Computed values

When rhombohedral WTeO₆ (R-3, #148) (+2% biaxial strain in the (0001) plane) is calculated with PBE (remark: without LO-TO splitting), the ω_max(Γ) is 926 cm-1.
When a 2D sheet of WSSe (+2% uniaxial strain in its plane, at right angles to a shortest lattice vector) is calculated with Stillinger-Weber (force field) (remark: without LO-TO splitting), the ω_max(Γ) is 460 cm-1.
When stannite Cu2CdSnSe4 (I-42m) (-0.8% biaxial strain in the (001) plane) is calculated with r²SCAN (remark: without LO-TO splitting), the ω_max(Γ) is 230 cm-1.
We ran MACE-MPA-0 (machine-learned potential) on β-PbO2 (P42/mnm) (remark: without LO-TO splitting) and found that its ω_max(Γ) is 600 cm-1. In the lab, it shows a highest zone-centre phonon of 653 cm⁻¹ (Raman).
We ran SevenNet-0 (machine-learned potential) on monoclinic Y₄Bi₂NbSbSe₁₄ (C2/m, #12) (remark: without LO-TO splitting) and found that its ω_max(Γ) is 212 cm-1.
When tetragonal ZrSiTe (P4/nmm, #129) (+0.5% biaxial strain in the (100) plane) is calculated with PET-OMat-S+D3(BJ) (machine-learned potential) (remark: without LO-TO splitting), the ω_max(Γ) is 345 cm-1.
When rhombohedral YAlS₃ (R-3c, #167) is calculated with PBEsol (remark: without LO-TO splitting), the ω_max(Γ) is 403 cm-1.
We ran MACE-MPA-0 (machine-learned potential) on orthorhombic SnGe₂O₆ (C222, #21) (remark: without LO-TO splitting) and found that its ω_max(Γ) is 906 cm-1.
When orthorhombic PbSnSSe (Pmm2, #25) (-2.25% biaxial strain in the (001) plane) is calculated with LDA (remark: without LO-TO splitting), the ω_max(Γ) is 155 cm-1.
When hexagonal GeSb4Te7 (P-3m1) (-2.4% biaxial strain in the (0001) plane) is calculated with rVV10 (remark: without LO-TO splitting), the ω_max(Γ) is 167 cm-1.
We ran PBE on cubic SrTiO₃ (Pm-3m, #221) (-3% biaxial strain in the (001) plane) (remark: without LO-TO splitting) and found that its ω_max(Γ) is 583 cm-1. In experiments on unstrained SrTiO3 (cubic perovskite, Pm-3m), the highest zone-centre phonon is 544 cm⁻¹ (single crystal, 300 K, infrared ellipsometry).
We ran LDA on hexagonal Ga₂TeSe (P-6m2, #187) (remark: without LO-TO splitting) and found that its ω_max(Γ) is 304 cm-1.
We ran PET-OMat-S+D3(BJ) (machine-learned potential) on tetragonal LaAsO₄ (I4₁/amd, #141) (remark: without LO-TO splitting) and found that its ω_max(Γ) is 823 cm-1.
We ran PBE on cubic KRbAu₂ (Fm-3m, #225) (-1.6% biaxial strain in the (001) plane) (remark: without LO-TO splitting) and found that its ω_max(Γ) is 98 cm-1.
We ran LDA on trigonal CaZnO₂ (P3m1, #156) (remark: without LO-TO splitting) and found that its ω_max(Γ) is 542 cm-1.
We ran PET-OMat-S (machine-learned potential) on trigonal Ge₇Si₅ (P3m1, #156) (remark: without LO-TO splitting) and found that its ω_max(Γ) is 464 cm-1.
We ran PET-OMat-S (machine-learned potential) on trigonal Mo₃RuPd₂Si₃ (P3m1, #156) (remark: without LO-TO splitting) and found that its ω_max(Γ) is 320 cm-1.
We ran PET-OMat-S (machine-learned potential) on monoclinic Ti₃PtSi₄ (Pm, #6) (remark: without LO-TO splitting) and found that its ω_max(Γ) is 439 cm-1.
When a 2D sheet of GaSb is calculated with r²SCAN (remark: without LO-TO splitting), the ω_max(Γ) is 263 cm-1.
When ScCd (Pm-3m) (on the lattice of AuCd) is calculated with r²SCAN (remark: without LO-TO splitting), the ω_max(Γ) is 224 cm-1.
We ran PBE on Ba3MgNb2O9 (P-3m1) (remark: without LO-TO splitting) and found that its ω_max(Γ) is 754 cm-1. When it is measured, the highest zone-centre phonon is 789 cm⁻¹ (Raman spectroscopy).
When tetragonal HgZnTe₂ (P-4m2, #115) (on the lattice of CdZnTe2) is calculated with PBE (remark: without LO-TO splitting), the ω_max(Γ) is 160 cm-1.
We ran PBE on O3-NaScO2 (R-3m) (-2.4% uniaxial strain along [0001]) (remark: without LO-TO splitting) and found that its ω_max(Γ) is 522 cm-1.
When tetragonal YMnGa (P4/nmm, #129) is calculated with PET-OMat-S (machine-learned potential) (remark: without LO-TO splitting), the ω_max(Γ) is 218 cm-1.
We ran SevenNet-0 (machine-learned potential) on ScPb2SbO6 (Fm-3m) (remark: without LO-TO splitting) and found that its ω_max(Γ) is 757 cm-1.
We ran PET-OMat-S (machine-learned potential) on AgCu2Sn (P-6m2) (remark: without LO-TO splitting) and found that its ω_max(Γ) is 196 cm-1.
We ran PBE on rhombohedral Sb₃As (R-3m, #166) (-1.5% biaxial strain in the (0001) plane) (remark: without LO-TO splitting) and found that its ω_max(Γ) is 180 cm-1.
When w-BN (P6₃mc, #186) (-0.75% biaxial strain in the (0001) plane) is calculated with PBEsol (remark: without LO-TO splitting), the ω_max(Γ) is 1129 cm-1. Experimentally, unstrained BN (hexagonal, AA' stacking, P63/mmc) has a highest zone-centre phonon of 1367 cm⁻¹ (infrared spectroscopy).
We ran PET-OMat-S (machine-learned potential) on trigonal CdMg₇S₆Te₂ (P3m1, #156) (remark: without LO-TO splitting) and found that its ω_max(Γ) is 381 cm-1.
We ran PBEsol on trigonal Hg₄S₃Se (P3m1, #156) (remark: without LO-TO splitting) and found that its ω_max(Γ) is 275 cm-1.
We ran GFN1-xTB (tight binding) on trigonal Ge₅Si (P3m1, #156) (remark: without LO-TO splitting) and found that its ω_max(Γ) is 317 cm-1.
We ran SevenNet-l3i5 (machine-learned potential) on tetragonal Pb₂ZrHfO₆ (I4mm, #107) (remark: without LO-TO splitting) and found that its ω_max(Γ) is 780 cm-1.